Computed values

With DFT-r2SCAN, we obtain for a (121)-oriented surface of YZr3Ir2 (Pmc2_1, #26) a γ_surf of 1.7 J/m^2.
With r²SCAN+rVV10, we obtain for AgCu2SbS4 (I-4) a net magnetization of 0.0 Bohr magnetons per atom.
With DFT-HSE06, we obtain for MgNiGe2O6 (R3) an average volume per atom of 10 A^3/atom.
Calculations on a (121)-oriented surface of ordered Mg0.2Cd0.8S (I-4, #82) with r²SCAN+rVV10 (remark: may be polar) yield a γ_surf of 0.8 J/m^2.
With r²SCANh, we obtain for Cu2ZnSiTe3S (Cm, #8) a net magnetization of 0.0 Bohr magnetons per atom.
Calculations on the (11-20) surface of InSb3Se6 (R3m) with r²SCAN+rVV10 yield a γ_surf of 0.5 J/m^2.
With DFT-r2SCAN, we obtain for Y3Co3Ga8 (Immm) a computed energy band gap of 0.0 eV.
Calculations on SrNi2Al5 (Immm, #71) with DFT-r2SCAN yield a shear modulus of elasticity of 59 GPa and a Young's modulus (Y) of 144 GPa.
Calculations on LuMnSi (Pnma, #62) with r²SCAN+rVV10 yield a current spin polarization of 0.00 %, a √⟨v_F²⟩ of 2.13 10⁵ m/s, a minimum plasma frequency over all directions of 1.90 eV, a ρλ figure of merit of 25.1 10⁻¹⁶ Ω m², a product of bulk resistivity and mean free path along the most favourable axis of 18.5 10⁻¹⁶ Ω m² and a resistivity × electron MFP, worst axis of 30.5 10⁻¹⁶ Ω m².
With DFT-r2SCAN, we obtain for the (010) surface of Li2ZnGeO4 (Pc) an ionization potential of 6.5 eV.
With DFT-r2SCAN, we obtain for ordered Mg0.75Zn0.25O (I4/mmm, #139) a formation energy from the elements of -2.6 eV per atom.
With DFT-r2SCAN, we obtain for Mn6Co5Ga (Cmmm, #65) a net magnetization of 2.3 Bohr magnetons per atom.
With DFT-r2SCAN, we obtain for Be2TeSe (I-42d) a formation energy from the elements of -0.7 eV per atom.
Calculations on CdBeGe2N4 (I-4, #82) with DFT-r2SCAN yield an incompressibility of 179 GPa.
With r²SCAN+rVV10, we obtain for Sc4SbTe4 (C2/m, #12) a computed energy band gap of 0.0 eV.
With linear response in r²SCAN, we obtain for Pd4SnSb3 (Imm2, #44) a λep (r2SCAN) of 0.47.
Calculations on SrY2Se4 (Pnma) with evGW0 yield a computed energy band gap of 3.1 eV.
With DFT-r2SCAN, we obtain for the (20-21) surface of CaAg2Zn3 (P6/mmm) a γ_surf of 1.0 J/m^2.
Calculations on NiSb2 (Pnnm) with DFT-r2SCAN yield an average volume per atom of 21 A^3/atom. In experiments on it, the volume is 19.00 Å³/atom (diffraction).
With DFT-r2SCAN, we obtain for CaTiGe2O6 (P-1, #2) (ISPIN = 1) an average volume per atom of 14 A^3/atom.
Calculations on ordered Ba0.2Sr0.8O (R-3m, #166) with r²SCAN+rVV10 yield a shear modulus of elasticity of 55 GPa and a Young's modulus (Y) of 138 GPa.
Calculations on SbB3O6 (C2) with r²SCAN+rVV10 yield an average volume per atom of 11 A^3/atom.
With DFT-r2SCAN, we obtain for a (10-12)-oriented surface of NbVGeC (P-3m1, #164) a γ_surf of 2.0 J/m^2.
Calculations on a (111)-oriented surface of chromium(II) orthosilicate (Fddd, #70) with DFT-r2SCAN yield an ionization potential of 4.0 eV.
With DFT-r2SCAN, we obtain for Sr2Sn (Pnma, #62) a high-frequency dielectric constant ε∞ (r2SCAN) of 13.38.
Calculations on MnIr6Ga5 (Immm) with DFT-r2SCAN yield a 1/α at 30.4 nm (TDDFT) of 12.9 nm, a 1/α at 58.4 nm (TDDFT) of 7.4 nm, a TDDFT reflectance at 30.4 nm of 1.63 % and a TDDFT reflectance at 58.4 nm of 16.8 %.
Calculations on spinel CdRh2O4 with r²SCANh (remark: without LO-TO splitting) yield a highest phonon wavenumber at q = 0 (without LO–TO splitting) of 645 cm⁻¹.
Calculations on CaTi2O5 (Pmmn, #59) with MPB, on r²SCAN with the gap of HSE06 yield a minimum wavelength for anomalous GVD in a waveguide of 599 nm.
With DFT-HSE06, we obtain for KY(TeO3)2 (Pnma, #62) a computed energy band gap of 4.2 eV.
Calculations on Tl2CdGeTe4 (I-42m) with r²SCAN+rVV10 yield a net magnetization of 0.0 Bohr magnetons per atom.
With DFT-r2SCAN, we obtain for the (10-10) surface of 2H-CuScO2 (P63/mmc) an ionization potential of 4.9 eV.
With r²SCAN with spin-orbit coupling, we obtain for Hg2SnSiP4 (I-4, #82) an overall weight of one spin axis in the VB-edge spin texture with the r2SCAN meta-GGA of 50 %, a conduction-band-edge spin splitting calculated with r²SCAN of 0.000 meV, a linear spin-splitting coefficient at the conduction band minimum (r2SCAN) of 0.12 eV Å, a Rashba character of the spin texture around the conduction band minimum in r²SCAN of 0.00 %, a fraction of the CBM spin texture along a single axis (r2SCAN) of 50 % and a r2SCAN overall share of conduction-band-edge spins along a single axis of 50 %.